Computed values

- TiBeSi (space group P63/mmc): DFT-r2SCAN resistivity at 300 K 13.2 μΩ cm
- MgPd2Sn (space group Fm-3m): DFT-r2SCAN phonon-limited resistivity at 300 K along the best direction in r2SCAN 10.12 μΩ cm, ratio of the highest to the lowest resistivity by direction in r2SCAN 1, phonon-limited resistivity at 77 K by Ziman's formula in r2SCAN 2.15 μΩ cm, rise of the phonon-limited resistivity with temperature at 300 K in r2SCAN 0.34 % per K, Drude lifetime of the electrons at 300 K in r2SCAN 8.5 fs, plasma energy in r2SCAN 7.56 eV
- LiMgBO3 (space group C2/c): DFT-r2SCAN computed band gap 5.63 eV
- NbCoB (space group Pnma): DFT-r2SCAN density 8.30 g/cm³, energy above competing phases 47 meV/atom, cohesive energy 6.30 eV/atom, states at Fermi level 0.67 per eV per atom
- Rb4BaAs2Se (space group I4/mcm): r²SCAN+rVV10 mean electron mass 0.61 electron masses
- Sc6Rh30Ge19 (space group P-6): DFT-r2SCAN energy of formation -0.73 eV per atom
- Ba2PtH4 (space group I4/mmm): DFT-r2SCAN volume 18.7 Å³ per atom
- Li2Hg3PbBi4 (space group P4/mmm), wavelength: 633, thickness: 10: DFT-PBEsol least plasma energy over polarisations 4.99 eV, ratio of the second-greatest to the greatest of the three principal plasma energies 1, width of the clear window above the lowest plasmon 0.00 eV, reflectance at 633 nm 90 %, plasmonic quality −ε1/ε2 at 633 nm 3.14, lightness L* 95
- Pb3TeI3Cl (space group P-3m1), carriers: electrons: PBEsol, with HSE06's band energies acoustic phonons' share of the electrons' resistance, to the nearest 5% 0.0 %, electrons' density-of-states mass on HSE06's bands 0.28 mₑ
- Cu2CdTiSe4 (space group P-42m): r²SCAN+rVV10 energy of formation -0.62 eV per atom
- Li6HgBi (space group P-6m2): r²SCAN+rVV10 share of sunlight that a flat surface absorbs 58 %, plasmonic quality −ε1/ε2 at 555 nm 0.00, reflectance at 555 nm 33 %, transmittance of daylight through a film 10 nm thick 49 %, contrast of the reflectance between polarisations at 555 nm 8 points, ratio of the second-greatest to the greatest of the three principal plasma energies 1
- BiSnTe (space group P4/nmm): r²SCAN+rVV10 net moment 0.00 μB per atom
- Nb2V3Ga (space group P63/mmc): DFT-r2SCAN net moment 0.00 μB per atom
- LaBeSi (space group P-6m2): DFT (LDA) net moment 0.00 μB per atom
- ScCuZnGa (space group F-43m): DFT-r2SCAN volume 15.2 Å³ per atom
- CsMoO3F (space group Cm): DFT-r2SCAN net moment 0.00 μB per atom
- BaSrBiSb2 (space group Imm2): r²SCAN+rVV10 volume 34.9 Å³ per atom
- MnP-type rhodium monosilicide: DFT-r2SCAN energy of formation -0.85 eV per atom [measured: RhSi (P213): formation enthalpy = -122.17 kJ/mol]
- MnCoNiGe (space group F-43m): DFT-r2SCAN net moment 1.49 μB per atom [measured: MnCoNiGe (alloy, Fm-3m): saturation moment per atom = 1.025 μB (5 K, magnetisation isotherm to 50 kOe)]
- ordered InTe0.5Se0.5 (space group R-3m): DFT-r2SCAN volume 27.7 Å³ per atom
- Hg3Te2I2 (space group I213): r²SCAN+rVV10 net moment 0.00 μB per atom
- scandium trialuminide (space group I4/mmm): DFT-r2SCAN density 3.02 g/cm³, energy above competing phases 54 meV/atom, cohesive energy 4.13 eV/atom, states at Fermi level 0.42 per eV per atom [measured: ScAl3 (Pm-3m): density = 3.032 g/cm³ (X-ray density)]
- CaCdO2 (space group R-3m): DFT-r2SCAN density 5.75 g/cm³, energy above competing phases -5 meV/atom, cohesive energy 4.46 eV/atom
- La2Pd2GeAs (space group P-6m2): DFT-PBEsol resistivity at 300 K 87.6 μΩ cm